First-principles data

r2SCAN+D3(BJ) run on SiH (P-3m1, no. 164), -1% biaxial strain parallel to (0001) finished: volume per atom = 15.8 Å^3/atom; vs experiment: unstrained SiH (P-3m1): volume = 17.15 Å³/atom (diffraction)
r2SCAN run on Mo2Nb (P-3m1, no. 164) finished: volume per atom = 16.5 Å^3/atom
MACE-MPA-0 (machine-learned potential) run on Cd4SbB3O10 (Cm), -3% biaxial strain in the (010) plane finished: volume per atom = 12.3 Å^3/atom
r2SCAN run on Si3As3N (P63/m, no. 176), +3% biaxial strain parallel to (0001) finished: volume per atom = 21.1 Å^3/atom
PBE run on In2PtLi (Fm-3m, no. 225) finished: volume per atom = 18.1 Å^3/atom
MACE-MPA-0+D3(BJ) (machine-learned potential) run on HfZrTi2S8 (Pm) finished: volume per atom = 18.4 Å^3/atom
r2SCAN run on HfTi3Si4 (Pmmm), +3% biaxial strain in the (001) plane finished: volume per atom = 15.7 Å^3/atom
r2SCAN run on WTa6B7 (C2/m, no. 12) finished: volume per atom = 11.9 Å^3/atom
PBE run on MgHgZn2Te4 (P-4m2), -2.25% uniaxial strain along [100] finished: volume per atom = 32.1 Å^3/atom
PET-OMat-S (machine-learned potential) run on In2CN (R-3m, no. 166) finished: volume per atom = 13.6 Å^3/atom
PET-OMat-S (machine-learned potential) run on InMn3O6 (R3, no. 146) (remark: not the ground state) finished: volume per atom = 11.4 Å^3/atom
PET-OMAD-S+D3(BJ) (machine-learned potential) run on Sn3S5Se (P3m1, no. 156), -0.75% biaxial strain parallel to (0001) finished: volume per atom = 21.3 Å^3/atom
PBEsol run on Al9Ta2Ti (Fmmm, no. 69), +1% biaxial strain parallel to (001) finished: volume per atom = 15.9 Å^3/atom
rev-vdW-DF2 run on Sn6O5Se (Amm2) finished: volume per atom = 19.8 Å^3/atom
r2SCAN+D3(BJ) run on BiSb3Se3Te3 (R3m, no. 160), under 1.5 GPa finished: volume per atom = 29.1 Å^3/atom
PBE run on AlBP2 (Pm), -0.5% uniaxial strain along [001] finished: volume per atom = 16.1 Å^3/atom